{"compound": "V4C2InSn", "space_group": "P-6m2, hexagonal", "system": "fixed V4C2SnGe cell", "method": "r2SCAN meta-GGA", "elastic constant C33 [GPa]": 354.9, "elastic constant C44 [GPa]": 150.4, "Poisson's ratio (Hill average)": 0.282, "longitudinal speed of sound in a polycrystal [km/s]": 6.700, "transverse speed of sound in a polycrystal [km/s]": 3.689, "elastic Debye temperature [K]": 526.7}
{"compound": "copper indium tin antimonide (Cu6In2SnSb)", "space_group": "Pmm2, orthorhombic", "method": "DFT (PBEsol)", "energy of formation [eV per atom]": 0.06}
{"compound": "ordered In0.8Ga0.2As0.2Sb0.8", "space_group": "Imm2, orthorhombic", "system": "(001) biaxial strain, ε = -1.6%", "method": "SOGGA", "remark": "doubtful", "energy relative to the unstrained cell [meV/atom]": 3.457}
{"compound": "TaW3S8", "space_group": "Imm2", "system": "at 3 GPa", "method": "optB88-vdW", "calculated band gap [eV]": 0.00}
{"compound": "BeZnSeTe", "space_group": "Ima2, orthorhombic", "method": "r2SCAN+D3(BJ)", "volume [Å³ per atom]": 22.3}
{"compound": "Hg3STe2", "space_group": "Imm2, orthorhombic", "system": "fixed Cd3STe2 cell", "method": "DFT (PBEsol)", "shear modulus (Hill average) [GPa]": 13.88, "Young's modulus (Hill average) [GPa]": 38.17, "Poisson's ratio (Hill average)": 0.375, "longitudinal speed of sound in a polycrystal [km/s]": 2.946, "transverse speed of sound in a polycrystal [km/s]": 1.317, "elastic Debye temperature [K]": 141.2}
{"compound": "copper silicide (Cu4Si)", "space_group": "I4/m, tetragonal", "system": "+0.5% strain applied along the [110] axis", "method": "DFT-LDA", "density of states within about 0.2 eV of the Fermi level [states/eV per atom]": 0.254}
{"compound": "Cd3PbSe4", "space_group": "Pm-3m", "method": "PET-MAD-S 1.6 (machine-learned potential)", "shear modulus (Hill average) [GPa]": 29.68, "Young's modulus (Hill average) [GPa]": 76.18, "elastic constant C11 [GPa]": 111.6, "elastic constant C12 [GPa]": 32.10, "elastic constant C44 [GPa]": 24.38, "Poisson's ratio (Hill average)": 0.283}
{"compound": "platinum cobalt nickel silicide (PtCo2Ni2Si10)", "space_group": "R3m, rhombohedral", "system": "P = 3 GPa", "method": "DFT (PBEsol)", "volume [Å³ per atom]": 13.1}
{"compound": "MgHCl", "space_group": "P6_3/mmc, hexagonal", "system": "(11-20) biaxial strain, ε = +1.5%", "method": "r2SCAN meta-GGA", "strain normal to the (11-20) plane [%]": -1.720}
{"compound": "indium gallium aluminum phosphide (InGaAl5P7)", "space_group": "R3m, rhombohedral", "method": "HSE06 hybrid DFT", "elastic Debye temperature [K]": 482.6}
{"compound": "HfTe3Se", "space_group": "Ama2", "method": "r2SCAN meta-GGA", "density of states within about 0.2 eV of the Fermi level [states/eV per atom]": 0.129, "shear modulus (Hill average) [GPa]": 24.73, "Young's modulus (Hill average) [GPa]": 59.00, "Poisson's ratio (Hill average)": 0.193, "longitudinal speed of sound in a polycrystal [km/s]": 3.055, "transverse speed of sound in a polycrystal [km/s]": 1.885}
{"compound": "γ′-Cu3Al", "observed": "Cu3Al (phase not stated): formation enthalpy = -16.8 kcal/mol (298 K)", "method": "DFT (PBEsol)", "energy of formation [eV per atom]": -0.20}
{"compound": "arsenic trioxide", "space_group": "R3m, rhombohedral", "system": "[1-100] axis strained by -3%, remaining dimensions unchanged", "method": "r2SCAN+D3(BJ)", "hole mass (harmonic mean over directions) [m_e]": 1.041, "energy relative to the unstrained cell [meV/atom]": 8.669, "uniaxial stress, positive in tension [GPa]": -5.237}
{"compound": "γ-indium monoselenide", "space_group": "R3m, rhombohedral", "system": "+1% strain applied along the [1-100] axis", "observed": "unstrained InSe (gamma polytype, rhombohedral, R3m): a = 4.002, c = 24.961 Å (X-ray diffraction); unstrained InSe (rhombohedral, R3m): density = 5.53 g/cm³", "method": "HSE06+D3", "lattice constant a [Å]": 4.056, "lattice constant c [Å]": 25.61, "density [g/cm³]": 5.327, "mean distance to the nearest neighbour [Å]": 2.641, "shortest distance from Se to its first shell of neighbours [Å]": 2.641, "longest distance from Se to its first shell of neighbours [Å]": 2.647}
{"compound": "CsInCl3", "space_group": "R-3", "method": "r2SCAN meta-GGA", "energy of formation [eV per atom]": -1.71}
{"compound": "Y-Ag-Al compound YAgAl", "space_group": "Pnma, orthorhombic", "method": "PET-OMat-S (machine-learned potential)", "lowest optical phonon at the zone centre (negative if imaginary) [cm⁻¹]": 59.88}
{"compound": "MgZnSe2", "space_group": "P-6m2", "method": "r2SCAN meta-GGA", "shear modulus (Hill average) [GPa]": 19.44, "Young's modulus (Hill average) [GPa]": 52.29, "elastic constant C11 [GPa]": 91.25, "elastic constant C12 [GPa]": 65.64, "elastic constant C13 [GPa]": 36.21}
{"compound": "TiPtTe4", "space_group": "P2/m", "method": "rev-vdW-DF2", "energy of formation [eV per atom]": -0.45}
{"compound": "HfTi2Zn2Al2", "space_group": "Cm", "system": "Cm order with 70% unlike pairs", "method": "HSE06 hybrid DFT", "calculated band gap [eV]": 0.00}
{"compound": "silver calcium gallium telluride (AgCa2GaTe4)", "space_group": "I-42m, tetragonal", "method": "MACE-MPA-0 (machine-learned potential)", "bulk modulus [GPa]": 30}
{"compound": "Ti-Pd-Ni-Ga compound TiPdNiGa", "space_group": "F-43m, cubic", "method": "r2SCAN meta-GGA", "bulk modulus [GPa]": 177}
{"compound": "ordered CdSnSe1.75Te0.25", "space_group": "Pmm2, orthorhombic", "method": "DFT (PBEsol)", "volume [Å³ per atom]": 30.4}
{"compound": "platinum nickel germanide (PtNi2Ge4)", "space_group": "R-3m, rhombohedral", "system": "(0001) biaxial strain, ε = +2.4%", "method": "DFT (PBEsol)", "volume [Å³ per atom]": 15.7}